Simulation summary

DFT (r2SCAN) predicts that N substituting for C (next to 2 Ta and 4 Zr) in ZrTa2C3 (Pmmn) (16.7% N) has an a of 3.198 angstrom, a b-axis length of 4.529 angstrom, a lattice constant c of 9.609 angstrom, an average bond length at the dopant site (6 nearest neighbors) of 2.299 angstrom and a ΔV_atom/V_atom of -1.048 %.

DFT-PBE predicts that a Bi-on-Sn substitution in shandite-type Co3InSnS2 (1 in every 4 substituted) has an a of 5.338 angstrom, a lattice constant c of 13.59 angstrom, an average bond length at the dopant site (6 nearest neighbors) of 2.719 angstrom and a ΔV_atom/V_atom of 0.947 %.

DFT-PBEsol predicts that α-sodium metaaluminate has an a of 2.873 angstrom and a lattice constant c of 15.90 angstrom. When NaAlO2 (R-3m) is measured, a = 2.868, c = 15.88 Å (α-NaFeO2 type).

DFT (r2SCAN) gives vacancy-ordered double perovskite Cs2WCl6 (Fm-3m) an a of 10.29 angstrom, a mass density of 4.044 g/cc, a mean nearest-neighbor separation of 2.660 angstrom and a shortest interatomic distance of 2.380 angstrom. In the lab, Cs2WCl6 (Fm-3m) shows a = 10.326 Å (synchrotron powder X-ray diffraction).

DFT-PBEsol gives monoclinic MgZn2O3 (Cm) an a of 11.78 angstrom, a b-axis length of 3.259 angstrom and a lattice constant c of 7.643 angstrom.

DFT-PBEsol predicts that trigonal CoAl2 (P-3m1) has an a of 2.758 angstrom and a lattice constant c of 6.062 angstrom.

DFT-PBEsol gives a Ge-on-Sn substitution in cubic ordered Sn0.5Si0.5 (F-43m) (1 in every 16 substituted) an a of 5.965 angstrom, an average bond length at the dopant site (4 nearest neighbors) of 2.446 angstrom and a ΔV_atom/V_atom of -1.350 %.

DFT-PBEsol gives a Zr-on-Y substitution in monoclinic YSc2AlN4 (P2/m) (1 in every 4 substituted) an a of 5.477 angstrom, a b-axis length of 3.164 angstrom, a lattice constant c of 5.507 angstrom, an average bond length at the dopant site (6 nearest neighbors) of 2.213 angstrom and a ΔV_atom/V_atom of -1.671 %.